First-principles data

[DFT-PBE] AgMnF6 in P-1, triclinic: volume per atom = 14.1 Å3/atom
[r2SCAN+D4] (C12H8Cl)Cl in P-1, triclinic: volume per atom = 10.7 Å3/atom; vs observed: volume = 10.75 Å³/atom (125 K, diffraction)
[DFT-HSE06] BaHgGeSe4 in Ama2, orthorhombic: calculated min. direct gap = 2.13 eV; vs observed: band gap = 2.49 eV (powder)
[DFT-r2SCAN] Na2Cu2ZnTe3 in P63mc: volumetric mass density = 5.12 g/cm^3, E_hull (compound itself excluded from the hull) = 34 meV per atom, cohesion energy = 2.85 eV/atom